{"compound": "rhombohedral intermetallic Zn5Sn", "space_group": "#155", "system": "at 10 GPa", "method": "DFT-PBEsol", "density of electronic states g(E) within roughly 0.2 eV on either side of the Fermi level [states/eV per atom]": 0.307}
{"compound": "trigonal VSnS2Se2", "space_group": "#156", "system": "fixed NbSnS2Se2 cell", "method": "rev-vdW-DF2", "density of electronic states g(E) within roughly 0.2 eV on either side of the Fermi level [states/eV per atom]": 0.437, "degree of spin polarisation around E_F [%]": 80.10, "maximum local spin moment [Bohr magnetons]": 1.190}
{"compound": "orthorhombic ordered Ta0.5Nb0.5P", "space_group": "#25", "system": "-2% uniaxial deformation along [010]", "method": "DFT-PBEsol", "distance from niobium to the furthest atom in its first coordination sphere [angstrom]": 2.520, "average lateral strain [%]": 0.680}
{"compound": "rock-salt magnesia", "system": "ε_biax = +4.5% in the (111) plane", "method": "DFT-PBE", "remark": "without LO-TO splitting", "maximum zone-center phonon frequency (no LO-TO splitting) [1/cm]": 299, "measured": "unstrained MgO (rocksalt, Fm-3m): highest zone-centre phonon = 396 cm⁻¹ (single crystal, 300 K, infrared spectroscopic ellipsometry)"}